Task: estimate the r2SCAN result for Al substituting for C in CaZnC2O6 (R-3) (1 in 8).
Answer: net spin moment of the cell 1 μB and largest spin moment on one atom 0.161 μB

Experiment gives undoped Ba3In2O6 (tetragonal, I4/mmm) a band gap of 2.8 eV (powder).
Task: estimate the r2SCAN result for F substituting for O (next to 1 In) in Ba3In2O6 (I4/mmm) (8.33% F) (remark: doubtful).
Answer: calculated widest gap near the Fermi level 0.943 eV

Task: estimate the PBE result for RuCuAl2 (P4/mmm).
Answer: lattice constant a 3.073 Å, lattice constant c 5.725 Å, density 6.712 g/cm³, mean distance to the nearest neighbour 2.590 Å and shortest distance between two atoms 2.577 Å

Task: estimate the PET-OMat-S (machine-learned potential) result for the (10-10) surface of CuNiTe2 (P-3m1) (3.6 Å film).
Answer: surface energy 0.40 J/m²

In experiments on ScTlS2 (P63/mmc), the band gap is 1.51 eV (optical).
Q: What does HSE06 give for ScTlS2 (P6_3/mmc)?
A: The calculated band gap is 1.47 eV.

As measured, SiO2 (phase not stated) has a mean surface energy of 0.2577 J/m² (powder, filler surface in air, sum of dispersion and polar components, gravimetric wetting measurement).
Q: What does PET-OMat-S (machine-learned potential) give for the (100) surface of SiO2 (I41/amd) (5.3 Å film)?
A: The surface energy is 1.15 J/m².

Q: What does PBEsol give for the (100) surface of ZrTiO4 (C2/m) (thickness t = 5.1 Å)?
A: The ionization potential is 5.75 eV.

Task: estimate the LDA result for a (110)-oriented film of TiAl (film thickness ~8 Å, {100}-oriented with respect to the parent cubic axes, Hg in place of the outermost Al).
Answer: density of states within about 0.2 eV of the Fermi level 1.211 states/eV per atom and largest spin moment on one atom 0.000 μB

Q: What does LDA give for a 2D sheet of SnGeSeTe (P2_1/m) (1L) (remark: doubtful)?
A: The ionization potential is 4.45 eV.

Task: estimate the rVV10 result for a neutral Ta vacancy (V_{Ta}) (next to 3 S and 3 Se) in Ta2Mo2SSe7 (P3m1) (36-atom host supercell).
Answer: density of states within about 0.4 eV of the Fermi level 0.285 states/eV per atom

Q: What does PBEsol give for Cu replacing Ni (Cu_{Ni}) (next to 4 B, 3 Co and 8 Ni) in CoNi3B2 (Fmm2) (with 16.7% copper)?
A: The lattice constant a is 4.214 Å, the lattice constant b is 6.975 Å, the lattice constant c is 6.967 Å, the mean distance from the doped site to its 15 nearest neighbours is 2.461 Å and the change in volume per atom is 1.051 %.

Task: estimate the r2SCAN result for a 2D sheet of WNbTe4.
Answer: density of states within about 0.4 eV of the Fermi level 0.521 states/eV per atom

Q: What does LDA give for the (110) surface of MoPAs (Cmc2_1) (thickness t = 12.4 Å)?
A: The density of states within about 0.2 eV of the Fermi level is 0.511 states/eV per atom.

Q: What does PBE give for LiCuHgI4 (P222)?
A: The transverse speed of sound in a polycrystal is 1.133 km/s and the elastic Debye temperature is 113.3 K.

Task: estimate the PET-OMat-S (machine-learned potential) result for SnSi2Ge3 (Imm2).
Answer: shear modulus (Hill average) 40.87 GPa, Young's modulus (Hill average) 100.0 GPa, Poisson's ratio (Hill average) 0.224, Vickers hardness (empirical estimate) 6.171 GPa, longitudinal speed of sound in a polycrystal 5.062 km/s and transverse speed of sound in a polycrystal 3.020 km/s

Task: estimate the PBEsol result for a neutral P vacancy (V_{P}) (next to 3 Mo and 3 Ta) in TaWMoP3 (P3m1) (24-atom supercell, elemental reference states) (remark: doubtful).
Answer: formation energy 3.72 eV

Q: What does PBE give for the (001) surface of NiB (Cmcm) (thickness t = 10.4 Å)?
A: The work function is 5.21 eV.

Q: What does MS2 give for a sheet of GaSBr (Pmmn) (1 layer) (remark: doubtful: it includes the strain energy of another functional's geometry)?
A: The formation energy is -0.73 eV per atom.

Task: estimate the PBEsol result for the (001) surface of ZnS (P42/mnm) (7.6 Å film).
Answer: surface energy 0.54 J/m²

Q: What does r2SCAN give for a neutral O vacancy in NaOH (Pbcm) (24-atom cell, from the pure elements) (remark: doubtful: it includes the strain energy of another functional's geometry)?
A: The formation energy is 3.98 eV.

Task: estimate the PBE result for the (010) surface of CoNiSi2 (Pmc2_1) (thickness t = 11.6 Å).
Answer: mean distance to the nearest neighbour 2.257 Å, distance between the film's outermost nuclei 10.69 Å and shortest distance between two atoms 2.211 Å

Q: What does PET-MAD-S 1.6+D3(BJ) (machine-learned potential) give for Mg3CdSSeTe2 (Pmm2)?
A: The shear modulus (Hill average) is 15.07 GPa, the Young's modulus (Hill average) is 40.66 GPa, the highest zone-centre vibration of the computed cell is 338.3 cm⁻¹ and the energy of mixing from Cd4SSeTe2 and Mg4SSeTe2 in the Pmm2 structure is 4.070 meV/atom.

Q: What does MEAM (force field) give for PtCu5 (C2/m)?
A: The volume is 12.5 Å³ per atom.

Measurements on ZnCO3 (R-3c) find a static permittivity of 9.5 (smithsonite).
Task: estimate the r2SCAN result for smithsonite (ZnCO3).
Answer: static dielectric constant 9.7

Task: estimate the r²SCAN+rVV10 result for a 2D sheet of PbIBr.
Answer: ionization potential 6.75 eV

Experiment gives PbS (Fm-3m) a bulk modulus of 62 GPa (cubic, polycrystal, 293 K).
Q: What does AM05 give for galena (PbS) (Fm-3m)?
A: The bulk modulus is 56 GPa.

Q: What does PBEsol give for Mg3F2Br4 (I4/mmm)?
A: The volume is 25.1 Å³ per atom.

Task: estimate the r2SCAN result for a 2D sheet of MoNbS4 (remark: doubtful).
Answer: density of states within about 0.4 eV of the Fermi level 0.410 states/eV per atom

As measured, CuGaSe2 (I-42d) has an electron affinity of 4 eV.
Task: estimate the PBE result for the (110) surface of chalcopyrite CuGaSe2 (I-42d) (6.0 Å film).
Answer: electron affinity 4.56 eV

Q: What does optB88-vdW give for the (001) surface of FeNi2 (P2/m) (thickness t = 6.0 Å)?
A: The density of states within about 0.2 eV of the Fermi level is 1.020 states/eV per atom, the spin polarisation near the Fermi level is -70.88 % and the largest spin moment on one atom is 2.874 μB.

Q: What does PET-MAD-S 1.6 (machine-learned potential) give for Rb2CaHfSe4 (C2/m) (remark: without LO-TO splitting)?
A: The highest zone-center phonon frequency is 224 cm⁻¹.

Task: estimate the LDA result for the (11-20) surface of InAlPAs (R3m) (6.1 Å film).
Answer: ionization potential 5.45 eV